Simulation summary

When Sc$_2$SeTe (space group P6$_3$/mmc, no. 194) is calculated with WC, the density of states within about 0.2 eV of the Fermi energy is 0.578 states/eV per atom.

We ran HSE06 hybrid DFT on AgAlSe2 (space group P3m1) and found that its volume per atom is 21.4 Å3/atom. As measured, AgAlSe2 (I-42d) has a volume of 23.83 Å³/atom (diffraction).

We ran PET-MAD-S 1.6 (machine-learned potential) on GeSi5C5Sn (space group P3m1) (-0.8% biaxial strain in the (0001) plane) (remark: without LO-TO splitting) and found that its highest Γ-point phonon frequency is 912 cm^-1.

We ran MACE-MPA-0 (machine-learned potential) on tetragonal WMoVCrC2 (space group P4mm) and found that its E$_f$ is -0.09 eV/atom.

We ran HISS on nickel digermanide (NiGe$_2$) (space group Fm$\bar{3}$m, no. 225) (remark: doubtful) and found that its density of states within about 0.4 eV of the Fermi energy is 0.227 states/eV per atom.

When dimagnesium titanate (Mg$_2$TiO$_4$) (space group P$\bar{3}$m1, no. 164) (sheared by +1.5% between the [1$\bar{1}$00] and [0001] axes) is calculated with DFT (PBEsol) (remark: without LO-TO splitting), the highest Γ-point phonon frequency is 757 cm^-1. Measurements on unstrained Mg2TiO4 (alloy, Fd-3m) find a highest zone-centre phonon of 728 cm⁻¹ (Raman spectroscopy).

When CaAuP (space group P6$_3$/mmc, no. 194) is calculated with DFT-LDA (remark: doubtful: it includes the strain energy of another functional's geometry), the E$_f$ is -0.97 eV/atom.

When CaSiTeO6 (space group P-6c2) is calculated with DFT (PBEsol), the lowest zone-center optical phonon frequency (negative if imaginary) is 61.40 cm^-1, the average high-frequency dielectric constant is 3.489, the polarization-averaged long-wavelength refractive index is 1.868 and the Δn (n$_e$ − n$_o$) is -0.179.